NeVOF$_2$ (P4mm, tetragonal) by r2SCAN meta-GGA => calculated smallest valence-to-conduction band separation at the same k-point 1.51 eV
lithium scandium silicide LiScSi (F-43m, cubic) by HSE06 hybrid DFT => calculated smallest valence-to-conduction band separation at the same k-point 1.26 eV
Cs2HgPdCl6 (I4/mmm) by DFT (PBE) => calculated smallest valence-to-conduction band separation at the same k-point 1.35 eV
double perovskite OsFeCa$_2$O$_6$ by DFT (PBE) => calculated smallest valence-to-conduction band separation at the same k-point 0.41 eV; vs lab value: band gap = 1.2 eV
AuI (P42/ncm) by HSE06 hybrid DFT => calculated smallest valence-to-conduction band separation at the same k-point 2.72 eV
lithium gold oxide LiAuO$_2$ (Immm, orthorhombic) by HSE06 hybrid DFT => calculated smallest valence-to-conduction band separation at the same k-point 3.48 eV
SnRa$_5$SbI$_3$ (Cm, monoclinic) by HSE06 hybrid DFT => calculated smallest valence-to-conduction band separation at the same k-point 0.47 eV
FeOF (Pna21) by r2SCAN+rVV10 => calculated smallest valence-to-conduction band separation at the same k-point 1.69 eV
Cd$_2$OS (I-42d, tetragonal) by HSE06 hybrid DFT => calculated smallest valence-to-conduction band separation at the same k-point 1.32 eV, D$_{calc}$ 5.57 g cm⁻³
cesium tantalum oxide CsTaO$_3$ (R3m, rhombohedral) by HSE06 hybrid DFT => calculated smallest valence-to-conduction band separation at the same k-point 5.05 eV
HgCuSbSe$_2$S (Cmc2$_1$, orthorhombic) by HSE06 hybrid DFT => calculated smallest valence-to-conduction band separation at the same k-point 1.26 eV
iron chromium sulfide FeCr$_3$S$_6$ (P-1, triclinic) by r2SCAN meta-GGA => calculated smallest valence-to-conduction band separation at the same k-point 0.42 eV